First-principles data

crystal	space group	system	theory	remark	result	experiment
YTiPt6	P4/mmm	+2.25% shear strain between [110] and [001]	r2SCAN meta-GGA	-	D(E) averaged from about 0.2 eV below to about 0.2 eV above E_F 0.460 states/eV per atom; ΔE vs. the undeformed cell 2.814 meV per atom; shear stress τ 2.483 GPa	-
cubic silver selenide	Pn-3m	-	HSE06 hybrid DFT	-	calculated bandgap energy 2.42 eV	Ag2Se (β): band gap = 0.07 eV
rhombohedral Ge2S3H2	R-3	(0001) biaxial strain, ε = +1.5%	r²SCAN+D3(BJ)	doubtful: two programs disagree under rev-vdW-DF2	m_h* (harmonic average over directions) 7.579 m0	-
rhombohedral Hg3CdS2Se2	R-3m	-	DFT (PBEsol)	-	D(E) averaged from about 0.2 eV below to about 0.2 eV above E_F 0.432 states/eV per atom	-
18R-zinc sulfide	-	-	r2SCAN meta-GGA	-	mean atomic volume 19.5 Å^3/atom	ZnS (8-layer polytype, P63mc): volume = 19.71 Å³/atom (diffraction)
tetragonal HfMnAg	I4mm	-	MS-PBEl	-	formation enthalpy -0.02 eV per atom	-
K3TeO3F3	R3	-	HSE06 hybrid DFT	-	mean atomic volume 17.6 Å^3/atom	-
orthorhombic Fe4Co4PtNi	Amm2	-1.5% uniaxial strain parallel to [001]	DFT (PBEsol)	-	net magnetic moment μ 1.72 Bohr magnetons per atom	-
orthorhombic Mn4Fe2GaSn	Pmmm	-	r2SCAN meta-GGA	doubtful: it includes the strain energy of another functional's geometry	formation enthalpy 0.09 eV per atom	-
AgNaIn2S4	I-42m	-	MN15	-	calculated smallest valence-to-conduction band gap at the same k-point 3.360 eV	-
CO2	P42/mnm	at 4 GPa	r²SCAN+D3(BJ)	-	energy at which optical absorption first reaches 10 per micrometre 8.187 eV; reflectivity R(λ = 589 nm) 6.053 %; RI at 589 nm 1.653; imaginary part of the refractive index at 589 nm 0.000; RI at 193 nm 1.917; imaginary part of the refractive index at 193 nm 0.000	CO2 (solid, Pa-3) at ambient pressure: refractive index = 1.41 (at 589 nm)
BaSrCa2Zn4Si4	C2/m	-	DFT-LDA	doubtful	D(E) averaged from about 0.4 eV below to about 0.4 eV above E_F 0.258 states/eV per atom	-
Sc2C2N4O	C2/c	-	r2SCAN meta-GGA	-	formation enthalpy -1.33 eV per atom	-
cubic CsVCl6	F-43m	-	DFT (PBEsol)	-	conduction-band effective mass 2.25 m0	-
tetragonal YScSi	I4/mmm	-	BEEF-vdW	-	mean atomic volume 22.7 Å^3/atom	-
Cd5S4Se	I4/m	-1% uniaxial strain along [001]	r2SCAN meta-GGA	-	unit-cell parameter a 8.730 Å; c-axis lattice parameter 5.457 Å; ρ_calc 6.143 g/cm^3; average nearest-neighbor distance ⟨d_NN⟩ 2.700 Å; minimum first-shell distance around S 2.693 Å; distance from S to its farthest first-shell neighbor 2.773 Å	-
tetragonal vanadyl phosphate	P4/nmm	-	HSE06+D3	-	energy at which optical absorption first reaches 10 per micrometre 3.696 eV; reflectivity R(λ = 589 nm) 10.81 %; RI at 589 nm 1.980; imaginary part of the refractive index at 589 nm 0.000; RI at 193 nm 2.161; imaginary part of the refractive index at 193 nm 0.833	-
monoclinic GeH3BCl5PSi	P2_1/m	external pressure of 1 GPa	DD-PBE0	-	calculated bandgap energy 5.20 eV	-
rhombohedral Ba2ZnSO6	R-3m	-	HSE06 hybrid DFT	-	formation enthalpy -1.92 eV per atom	-
hexagonal SrIn2	P6/mmm	-	r2SCAN meta-GGA	doubtful: it relaxed to a cell whose proportions differ from the given one's by over 8%	D(E) averaged from about 0.2 eV below to about 0.2 eV above E_F 0.477 states/eV per atom; average Fermi velocity 7.346 10⁵ m/s; G_Hill 17.20 GPa; Hill Young's modulus E_H 42.53 GPa; single-crystal elastic constant C11 89.00 GPa; single-crystal elastic constant C12 22.42 GPa	-
monoclinic Ba2SrWS6	C2/m	-	PET-MAD-S 1.6 (machine-learned potential)	without LO-TO splitting	highest optical phonon frequency at Γ 436 cm^-1	-
monoclinic Zn3Sn3Se4Te2	C2/m	-	rMS-RPBEl	-	calculated bandgap energy 0.00 eV	-
tetragonal V3Se	I-42m	+4.5% [001] uniaxial strain, lateral dimensions fixed	r2SCAN meta-GGA	-	calculated bandgap energy 0.00 eV	-
orthorhombic CrAg3Te4	Imm2	-	PET-OMat-S (machine-learned potential)	-	mean atomic volume 30.8 Å^3/atom	-
rock-salt cadmium sulfide	-	external pressure of 2.5 GPa	r²SCAN+SOC	-	mean atomic volume 19.8 Å^3/atom	CdS (F-43m) at ambient pressure: volume = 24.81 Å³/atom (diffraction)
hexagonal KScTe2	P6_3/mmc	-	evGW@r²SCAN	-	calculated smallest valence-to-conduction band gap at the same k-point 3.328 eV	-
Ca8Rh	Fm-3m	-	r2SCAN meta-GGA	-	mean atomic volume 39.1 Å^3/atom	-
rhombohedral Cd2Mg5S4Se3	R3m	-	DFT (PBEsol)	-	m_h* (harmonic average over directions) 0.456 m0	-
tetragonal MgScAlTe4	I-4	-	r2SCAN meta-GGA	-	ρ_calc 4.128 g/cm^3; average nearest-neighbor distance ⟨d_NN⟩ 2.685 Å; unit-cell parameter a 6.214 Å; c-axis lattice parameter 12.64 Å; avg. NN distance at the Sc site (4 neighbors) 2.803 Å	-
Pt3Cu3Al2	Pmmm	-	rev-vdW-DF2	doubtful: it includes the strain energy of another functional's geometry	formation enthalpy -0.58 eV per atom	-
orthorhombic MnFe8Ni3	Pmmm	lattice parameters set to MnFe8Pd3 values	DFT-LDA	-	net magnetic moment μ 2.16 Bohr magnetons per atom	-
NiAl2B2	P4/mbm	-	DFT (PBEsol)	-	mean atomic volume 9.6 Å^3/atom	-